InGa$_{2}$PAs$_{2}$ (space group #156); r2SCAN meta-GGA; elastic constant C$_{33}$ 148.6 GPa; elastic constant C$_{44}$ 35.83 GPa; polycrystalline Poisson's ratio ν (Hill average) 0.253; empirical Vickers hardness estimate 6.188 GPa; polycrystalline longitudinal elastic wave velocity v$_{l}$ 4.945 km s⁻¹; polycrystalline transverse sound velocity 2.842 km s⁻¹
GdLaNi4 (space group F-43m); DFT (PBEsol); DOS within ~0.2 eV of E$_{F}$ 0.491 states/eV per atom; spin polarization P close to the Fermi level -9.81 %; highest spin moment of any atom 6.779 Bohr magnetons
SiGe (space group Pmma), +3% biaxial strain in the (010) plane; GFN1-xTB (tight binding); E$_{strained}$ − E$_{unstrained}$ 17.95 meV atom⁻¹; average in-plane normal stress (+ tensile, − compressive) 3.990 GPa
ScAg$_{2}$ (space group #139); DFT (PBEsol); DOS within ~0.2 eV of E$_{F}$ 0.402 states/eV per atom; Fermi-surface average of v$_{F}$ 5.176 10⁵ m/s; melting point 1440 K; vs lab value: melting point 1428 K
Si (space group Pm-3m); DFT (PBE); DOS within ~0.2 eV of E$_{F}$ 0.433 states/eV per atom
ordered Hf$_{0.5}$Zr$_{0.5}$N (space group #123), -2% biaxial strain in the (001) plane; PET-MAD-S 1.6 (machine-learned potential) (remark: without LO-TO splitting); highest Γ-point phonon frequency 545 cm^-1
ordered In$_{0.5}$Ga$_{0.5}$N (space group #156), P3m1 order with 38% unlike pairs; MACE-MPA-0+D3(BJ) (machine-learned potential); enthalpy of formation -0.27 eV atom⁻¹
Ru$_{5}$Ni$_{3}$Ge$_{4}$ (space group #25); SevenNet-l3i5 (machine-learned potential) (remark: without LO-TO splitting); highest Γ-point phonon frequency 307 cm^-1